Crystal & Space group & Method & Result & expt. \\
\hline
Cs1 S1 Si1 Te2 Tl1 & C2/m & r2SCAN+rVV10 & m$_{h}$* (∥ b) 0.41 m₀; m$_{h}$ at 7° to [100] 6.0 m₀; effective mass of holes at 7° to the ab-plane normal 11 m₀ & - \\
BaGaAsF & P4/nmm & r2SCAN & real dielectric function ε$_{1}$(633 nm) 8.2; imaginary permittivity ε″ at 633 nm 7.7 & - \\
Sb2 Se1 Te2 & R3m & HSE06 & theoretical direct gap E$_{g}$^dir 0.68 eV; theoretical band gap in the presence of spin-orbit coupling 0.27 eV; theoretical smallest same-k valence-to-conduction gap with SOC 0.27 eV & Sb2 Se1 Te2 (R-3m): band gap = 0.34 eV (296 K, optical transmission); Sb2 Se1 Te2 (alloy, R-3m): band gap = 0.24 eV (300 K, infrared transmission) \\
Cu2 Sc3 Zn4 & C2/m & r2SCAN & 3d orbital population per Sc atom (occupied states) 2.1; band center ε_3d − E$_{F}$ of occupied Sc states -1.76 eV; 3d orbital population per Cu atom (occupied states) 9.7; band center ε_3d − E$_{F}$ of occupied Cu states -3.22 eV; 3d orbital population per Zn atom (occupied states) 9.9; band center ε_3d − E$_{F}$ of occupied Zn states -7.30 eV & - \\